DFT results

compound & symmetry & case & method & computed band gap [eV] & expt. \\
\hline
SrCdAl$_4$ & Cmmm, No. 65 & - & HISS & 0.00 & - \\
CoIrPt$_4$ & C2/m, No. 12 & - & HISS & 0.00 & - \\
zinc-blende GaSb & F-43m & +1.5% biaxial strain in the (110) plane & M05 & 1.15 & unstrained GaSb (zincblende, F-43m): band gap 0.81 eV (4 K) \\
Pd$_3$Ni$_3$GeSi$_2$ & P$\bar{6}$, No. 174 & - & LAK & 0.00 & - \\
CrWPt$_{10}$ & I4/mmm, No. 139 & - & HSE06 & 0.00 & - \\
LiZn$_2$GaAl & I$\bar{4}$m2, No. 119 & - & LDA & 0.00 & - \\
VPd$_2$Zn & P4/mmm, No. 123 & lattice fixed to that of VPd$_2$Au & mBEEF & 0.00 & - \\
Hf$_2$Ta$_3$Rh & R$\bar{3}$m, No. 166 & - & LDA & 0.00 & - \\
ScAlCO & R$\bar{3}$m, No. 166 & - & SOGGA11 & 0.56 & - \\
L10 VIr & P4/mmm, No. 123 & biaxial ε$_∥$ = +0.5%, (100) plane & HSE06 & 0.00 & - \\
ZrGaAl$_2$ & I4/mmm, No. 139 & at 10 GPa & rVV10 & 0.00 & - \\
CdZn4S2Te3 & R3m & -1.6% biaxial strain in the (10-10) plane & HSE06 & 1.32 & - \\
TiMoRu$_3$Ni$_3$ & P4mm, No. 99 & - & WC & 0.00 & - \\
tungsten diarsenide (WAs$_2$) & P6$_4$22, No. 181 & - & r2SCAN & 0.00 & - \\
tetragonal scheelite bismuth orthovanadate & - & biaxial ε$_∥$ = +1%, (001) plane & SG4 & 2.07 & - \\
MgCuGa & P$\bar{6}$2m, No. 189 & - & HSEsol+SOC & 0.00 & - \\
Ru$_2$Al$_3$ & I4/mmm, No. 139 & under +1.12% shear between [100] and [001] & LDA & 0.00 & - \\
CsK$_2$Nb$_3$O$_9$ & P3m1, No. 156 & - & PBEsol & 2.40 & - \\
KIn2F7 & Cmmm & - & MS-PBEl & 4.57 & - \\
BaCaAlAu$_2$ & I$\bar{4}$m2, No. 119 & lattice fixed to that of BaCaMgAu$_2$ & MS2 & 0.00 & - \\
NaLiCuPS$_4$ & I$\bar{4}$, No. 82 & under biaxial strain of +1.6% in the (001) plane, other dimensions fixed & r2SCAN+D3(BJ) & 2.18 & - \\
ScSb$_3$Se$_3$Te$_3$ & Pm, No. 6 & - & PBE0 & 1.33 & - \\
Ba2Cu3AgO4 & C2/m & at 4.5 GPa & r2SCANh & 2.71 & - \\
TiNbWN3 & Cm & - & MS-PBEl & 0.00 & - \\
wurtzite aluminum nitride & P6$_3$mc, No. 186 & biaxial ε$_∥$ = -1.6%, (11$\bar{2}$0) plane & DD-r2SCANH & 6.70 & unstrained AlN (2H, P63mc): band gap 6.2 eV (direct) \\
NbAu$_5$ & Cmmm, No. 65 & - & SCAN+rVV10 & 0.00 & - \\
Cd4HgO5 & I4/m & - & BLYP & 0.00 & - \\
NbRh$_2$Cu & Fm$\bar{3}$m, No. 225 & - & HISS+SOC & 0.00 & - \\
MgHg$_2$Te$_3$ & Imm2, No. 44 & at 4 GPa & evGW0@r2SCAN & 1.44 & - \\
Mg$_3$In$_2$ & P$\bar{3}$m1, No. 164 & - & HSE06 & 0.00 & - \\
beta-arsenic(III) telluride & - & biaxial ε$_∥$ = -0.8%, (0001) plane & HISS & 0.62 & unstrained As2Te3 (amorphous): optical gap 0.83 eV (298 K, from (αħω)^1/2 extrapolation) \\
PdPb$_2$ & I4/mcm, No. 140 & lattice fixed to that of PdIn$_2$ & HSE12s & 0.00 & unstrained PdPb2 (I4/mcm): band gap 0 eV (a metal, no gap) \\